Calculated properties

[PBEsol] BaPbVO4 (Cmcm): volume = 13.9 Å^3/atom
[SevenNet-l3i5 (machine-learned potential)] PtCoGe (#156): volume = 13.9 Å^3/atom
[HSE06] LiYPtGe (#216): volume = 17.1 Å^3/atom
[HSE06] NaAcPb2Se3S (Imm2): volume = 28.9 Å^3/atom
[r2SCAN] Pb2VO4 (I4/mmm): volume = 13.5 Å^3/atom
[MACE-MPA-0 (machine-learned potential)] FeCo2Ni4 (#160): volume = 11.1 Å^3/atom
[PBEsol] melilite-type Sr2ZnGe2OS6: volume = 22.4 Å^3/atom; vs experimental value: volume 22.92 Å³/atom (293 K, diffraction)
[PET-MAD-S 1.6 (machine-learned potential)] ordered Sr0.5Ca0.5Sn3 (#166): volume = 28.5 Å^3/atom
[PBEsol] La4SnPb3O4 (#107): volume = 23.3 Å^3/atom
[rVV10] ZrTi2Sn2Se10 (#12): volume = 25.3 Å^3/atom
[PBEsol] Ba2GeAs2 (#14): volume = 30.4 Å^3/atom
[rev-vdW-DF2] SnGeSTe (Pm): volume = 26.4 Å^3/atom
[PBEsol] Mg3Ga (Pm-3m): volume = 20.1 Å^3/atom
[PBEsol] ordered Mg0.8Zn0.2S0.6Se0.4 (#8): volume = 23.2 Å^3/atom
[r2SCAN] HfPdNiAl (#187): volume = 15.6 Å^3/atom
[r2SCAN] SrCo2GeN (Cmcm): volume = 14.3 Å^3/atom